Simulation summary

crystal & symmetry & case & method & remark & result & experiment \\
\hline
potassium tetrafluoroiodate & I4/mcm & - & an optimally tuned hybrid with spin-orbit coupling & - & calculated bandgap energy 8.1 eV & - \\
GdAu$_{2}$Al & Fm$\bar{3}$m & - & r²SCAN & - & total magnetic moment per atom 0.0 μB per atom & - \\
KCdSn & P6$_{3}$/mmc & - & DFT-LDA & - & cell volume per atom 27 Å³ per atom & - \\
Be$_{4}$SiN$_{4}$ & I2$_{1}$3 & - & r²SCAN & - & total magnetic moment per atom 0.0 μB per atom & - \\
monoclinic ScOF & P21/c & - & r²SCAN & - & cell volume per atom 11 Å³ per atom & volume 11.46 Å³/atom (diffraction) \\
KPdSe & P63/mmc & - & r²SCAN & - & calculated bandgap energy 0.0 eV & - \\
iron(III) fluoride & R$\bar{3}$ & - & r²SCAN+U & - & heat of formation -2.5 eV/atom & FeF3 (R-3c): formation enthalpy -1042 kJ/mol (298 K) \\
LiNiFeO$_{3}$ & R3m & - & r²SCAN & - & total magnetic moment per atom 0.0 μB per atom & - \\
KSnS3 & P-1 & - & r²SCAN+rVV10 & - & cell volume per atom 26 Å³ per atom & - \\
TlLuO2 & R-3m & - & r²SCAN+rVV10 & - & cell volume per atom 16 Å³ per atom & - \\
NbSeI & F$\bar{4}$3m & - & rev-vdW-DF2 & the magnetic order is undecided & highest magnetic moment on any atom 0.37 μB; volume magnetization μ$_{0M}$ 0.07 T; E(lowest non-FM order) − E(FM) 0.0 meV per magnetic atom & - \\
YScCu$_{4}$Si$_{4}$ & P4/mmm & - & GGA-PBE & - & bulk elastic modulus 119 GPa & - \\
MnPdCuIn & F-43m & - & r²SCAN & - & bulk elastic modulus 124 GPa & - \\
CaPd$_{2}$Cd & Cmmm & no spin & r²SCAN & - & calculated bandgap energy 0.0 eV & - \\
HfMnFeAl & F$\bar{4}$3m & - & r²SCAN & the magnetic order is undecided & highest magnetic moment on any atom 3.41 μB; volume magnetization μ$_{0M}$ 0.79 T; magnitude of the spin polarization at the Fermi level 37 % & - \\
ZnBe$_{2}$Cl$_{6}$ & Fdd2 & - & GGA-PBE & - & cell volume per atom 27 Å³ per atom & - \\
rock-salt titanium nitride & Fm$\bar{3}$m & - & GGA-PBE & - & total magnetic moment per atom 0.0 μB per atom & - \\
β-mercury sulfide & F$\bar{4}$3m & - & r²SCAN+rVV10 & - & crystal density 7.54 g/cm³; cohesive energy 2.11 eV/atom; electronic density of states at the Fermi level N(E$_{F}$) 0.004 per eV per atom & density 7.73 g/cm³ (β (black), powder), cohesive energy 95 kcal/mol (four-coordinate structure) \\
Y$_{2}$AgAu & Fm$\bar{3}$m & - & r²SCAN & - & bulk elastic modulus 84 GPa & - \\
Ni3InH & Pm-3m & - & r²SCAN & - & heat of formation -0.1 eV/atom & - \\
ZnWTeO$_{6}$ & P2$_{1}$2$_{1}$2 & - & HSE & - & calculated minimum direct band gap 4.79 eV & - \\
monoclinic sodium carbonate & - & - & PBE0 & - & total magnetic moment per atom 0.0 μB per atom & - \\
Y$_{2}$NiAs$_{2}$ & P6$_{3}$/mmc & - & GGA-PBE & - & cell volume per atom 21 Å³ per atom & - \\
AgMn$_{2}$O$_{4}$ & Imma & - & r²SCAN+U & - & crystal density 5.78 g/cm³; decomposition energy (negative if stable) 72 meV/atom & - \\